* Sn2S3Se, ultrathin sheet: DFT (LDA) electron affinity 5.39 eV
* beta-carborundum: DFT-PBEsol bulk modulus 223 GPa [expt.: bulk modulus = 220 GPa (β)]
* orthorhombic WMoSe4 (space group Pmmn), ultrathin sheet, number of layers: 2: PBE+D3(BJ) mean distance to the nearest neighbour 2.533 Å, height between the outermost atoms 9.760 Å, mean spacing of the layers 6.396 Å
* monoclinic Al2TaNbO8 (space group Cm): MACE-MPA-0+D3(BJ) (machine-learned potential) volume 12.1 Å³/atom
* trigonal SnGe2Se2Te (space group P3m1): DFT-PBE calculated band gap 0.40 eV
* orthorhombic Ag2Se (silver(I) selenide) (space group Cmcm), (100) surface, t_film = 6.8 Å: HSE06@PBE calculated smallest direct gap 1.933 eV [expt.: bulk Ag2Se (P212121): band gap = 0.2 eV (polycrystal)]
* cubic Mn2FeSi (space group Fm-3m), neutral Mn_Si, 32-atom cell, chemical potentials of the pure elements: SevenNet-0 (machine-learned potential) (remark: not the ground state) formation energy 1.65 eV
* tetragonal CsKCl2 (space group P4/mmm): DFT (LDA) elastic Debye temperature 221.0 K
* In2Ga4P3As3 (space group Cm): revPBE electron effective mass 0.07 m_e
* rhombohedral AlInO3 (space group R3c): PBEsol+D3(BJ) bulk modulus 178 GPa
* Cr3Si-type triniobium aluminide: DFT-PBE lattice constant a 5.191 Å, density 7.258 g/cm³, mean distance to the nearest neighbour 2.672 Å, mean distance from Al to its 12 nearest neighbours 2.902 Å [expt.: a = 5.187 Å (A15, pressed powder fired in helium), density = 7.29 g/cm³]
* InGaAsSb (space group R3m), (11-20) surface, 8.8 Å film: DFT (LDA) calculated band gap 0.72 eV